{"compound": "MgHgZnSe₃", "space_group": "P3m1", "system": "-2% isotropic strain within the (112̄0) plane", "method": "Hartree-Fock", "atomic volume [Å^3/atom]": 27.4}
{"compound": "LaPdTe", "space_group": "P6̄m2", "method": "HSE06", "wavenumber of the lowest-lying optical phonon at the Brillouin zone centre (negative if imaginary) [cm-1]": 44.49}
{"compound": "CaAgCu4", "space_group": "F-43m", "method": "r2SCAN", "formation enthalpy [eV/atom]": -0.10}
{"compound": "IrCu₃", "space_group": "Pm3̄m", "method": "SevenNet-0 (machine-learned potential)", "atomic volume [Å^3/atom]": 12.6}
{"compound": "Li₂MgZnN₂", "space_group": "R3m", "method": "RPA@r2SCAN", "formation enthalpy [eV/atom]": -0.59}
{"compound": "RbK₅P₂", "space_group": "P3m1", "system": "+0.75% isotropic strain within the (0001) plane", "method": "PBEsol", "theoretical smallest valence-to-conduction band gap at the same k-point [eV]": 0.307}
{"compound": "Hf2Pd3Pt3", "space_group": "Fmmm", "method": "PBEsol", "formation enthalpy [eV/atom]": -1.01}
{"compound": "Na₂HgBr₄", "space_group": "Cmmm", "method": "r2SCAN", "electron effective mass [m_e]": 0.43}
{"compound": "Hf₂Mo₃Pt", "space_group": "R3̄m", "method": "r2SCAN+SOC", "atomic volume [Å^3/atom]": 17.6}
{"compound": "ThCr2Si2-type LaNi₂As₂", "system": "+1.5% isotropic strain within the (001) plane", "method": "LDA", "atomic volume [Å^3/atom]": 16.6}
{"compound": "Ge₃Sn₃C₂", "space_group": "Pmm2", "method": "PBEsol", "atomic volume [Å^3/atom]": 19.6}
{"compound": "SrMg₂CuGa", "space_group": "I4mm", "method": "LDA", "DOS near E_F (about ±0.2 eV) [states/eV per atom]": 0.687}
{"compound": "CaGaAlSe₂S₂", "space_group": "P2₁", "system": "-1.6% isotropic strain within the (010) plane", "method": "r2SCAN", "total energy per atom referenced to zero strain [meV per atom]": 4.593, "average in-plane stress (tensile positive) [GPa]": -1.911}
{"compound": "Ba₂TlTaO₆", "space_group": "Fm3̄m", "system": "under uniaxial strain of +1.6% in the [001] direction", "method": "HSE06", "ρ [g/cc]": 8.394, "mean nearest-neighbour (NN) spacing [Å]": 2.200, "minimum first-shell distance around O [Å]": 1.977, "longest center-to-vertex distance in the O coordination polyhedron [Å]": 2.280, "mean transverse normal strain [%]": -0.468}
{"compound": "Ni2Au", "space_group": "Fd-3m", "method": "PET-OMat-S (machine-learned potential)", "atomic volume [Å^3/atom]": 13.0}
{"compound": "Zr₂CoGe", "space_group": "P2₁/m", "method": "PBEsol+DMFT", "maximum long-time d-shell magnetic moment in the paramagnetic phase [μ_B]": 0.175, "maximum short-time (τ = 0) d-shell moment [μ_B]": 1.467, "m*/m_band": 1.121}
{"compound": "alpha-AlF₃", "method": "PBEsol", "incompressibility [GPa]": 41, "lab value": "bulk modulus = 53.06 GPa (powder, 295 K, diamond-anvil X-ray diffraction)"}
{"compound": "Sr2AlNbO6", "space_group": "I4/m", "method": "SevenNet-l3i5 (machine-learned potential)", "remark": "doubtful", "wavenumber of the lowest-lying optical phonon at the Brillouin zone centre (negative if imaginary) [cm-1]": 20.79}
{"compound": "Rh₃Al", "space_group": "Pm3̄m", "method": "r2SCAN", "intrinsic resistivity at 300 K [micro-ohm cm]": 19.2}
{"compound": "Li2TlAsS4", "space_group": "I-42m", "method": "HSE06", "theoretical bandgap [eV]": 2.26}
{"compound": "Cu2SnSiO6", "space_group": "Pmm2", "system": "on the lattice of Cu2SnGeO6", "method": "HSEsol", "maximum local spin moment [μ_B]": 0.765}
{"compound": "Ag₂SiSn", "space_group": "P4/mmm", "method": "LDA", "remark": "doubtful", "average v_F [10⁵ m/s]": 10.45}
{"compound": "HfPbGe₂O₈", "space_group": "Cmmm", "method": "PBEsol", "remark": "without LO-TO splitting", "highest optical phonon frequency at Γ [cm-1]": 776}
{"compound": "TaNbMo₂", "space_group": "C2/m", "method": "WC", "DOS near E_F (about ±0.2 eV) [states/eV per atom]": 0.696, "average v_F [10⁵ m/s]": 6.547}
{"compound": "NaCuHgSnSSe₃", "space_group": "P1", "method": "r2SCAN", "wavenumber of the lowest-lying optical phonon at the Brillouin zone centre (negative if imaginary) [cm-1]": 30.54}
{"compound": "Si₇C", "space_group": "Pm", "system": "at the lattice parameters of Ge₇C", "method": "LDA (VWN)", "DOS near E_F (about ±0.2 eV) [states/eV per atom]": 0.066}
{"compound": "Mo₂N", "space_group": "Pnnm", "method": "r2SCAN", "electron-phonon coupling parameter": 0.967, "average distance an electron travels between collisions at room temperature [nm]": 2.387}
{"compound": "Au₂Ga₂Te₃Se", "space_group": "C2", "method": "PBEsol", "incompressibility [GPa]": 57}
{"compound": "Al₃GaPNAs₂", "space_group": "Amm2", "method": "r2SCAN", "ρ [g/cc]": 3.796, "mean nearest-neighbour (NN) spacing [Å]": 2.173, "lattice parameter along the a axis [Å]": 3.801, "lattice parameter b [Å]": 7.539, "c-axis lattice parameter [Å]": 10.55, "avg. distance from N to its 4 NNs [Å]": 2.091}
{"compound": "Cs₂NaLiSe₂", "space_group": "P4̄m2", "method": "PBEsol", "ε(0)": 10.6}
{"compound": "HfSnO₄", "space_group": "P2₁/c", "method": "r2SCAN", "remark": "without LO-TO splitting", "highest optical phonon frequency at Γ [cm-1]": 779}
{"compound": "Na2RbRhCl6", "space_group": "R3", "method": "mBEEF", "remark": "doubtful", "electron effective mass [m_e]": 3.66}